DFT results

r2SCAN+rVV10 gives rock-salt CrN a bulk modulus of 274 GPa. Experiment gives CrN (Fm-3m) a bulk modulus of 257 GPa (powder, 300 K, synchrotron X-ray diffraction in a large-volume press).